Simulation summary

1. TlSrSCl [R3m], selenium atom occupying a sulfur lattice site, sublattice concentration 1/7: DFT-LDA computed max. energy gap near E_F 2.450 eV, computed ε(lowest unoccupied) − ε(highest occupied) 2.450 eV
2. NbBiBa2O6 [C2/c], zirconium atom occupying a bismuth lattice site, sublattice concentration 1/4: HSE computed max. energy gap near E_F 2.159 eV, computed ε(lowest unoccupied) − ε(highest occupied) 0.791 eV, net μ_spin per cell 1 μ_B, maximum site-projected spin moment 0.480 μ_B [observed: NbBiBa2O6 (double perovskite, R-3): band gap 2.8 eV (film, 300 K, UV-vis-NIR absorption)]
3. ordered Hf0.5Ti0.5O2 [Pnc2]: GW (G₀W₀@HSE06) computed max. energy gap near E_F 5.436 eV, computed ε(lowest unoccupied) − ε(highest occupied) 5.436 eV [observed: Hf0.5Ti0.5O2 (orthorhombic, Pbcn): optical gap 3.42 eV (film, as deposited, indirect allowed transition, XPS Hf:Ti 0.48:0.52, optical absorption)]
4. TiHf3S2Se6 [P3m1]: HSE06+D3(BJ) computed max. energy gap near E_F 0.582 eV, computed ε(lowest unoccupied) − ε(highest occupied) 0.582 eV
5. SnVHf2S8 [P2/m]: r2SCANh (remark: doubtful) computed max. energy gap near E_F 0.715 eV, computed ε(lowest unoccupied) − ε(highest occupied) 0.715 eV
6. Cd3Mg3S5Te [Cm], phosphorus atom occupying a sulfur lattice site (site 3 of 5), sublattice concentration 1/15: M06-SX (remark: doubtful) computed max. energy gap near E_F 1.733 eV, net μ_spin per cell 1 μ_B
7. Fe2Ge3 [P-4c2], Si substituting for Ge (5-fold site), 1 in 24: HSE computed max. energy gap near E_F 0.645 eV, computed ε(lowest unoccupied) − ε(highest occupied) 0.645 eV
8. Mg4RbSb3 [R-3m]: DFT-LDA computed max. energy gap near E_F 0.598 eV, computed ε(lowest unoccupied) − ε(highest occupied) 0.598 eV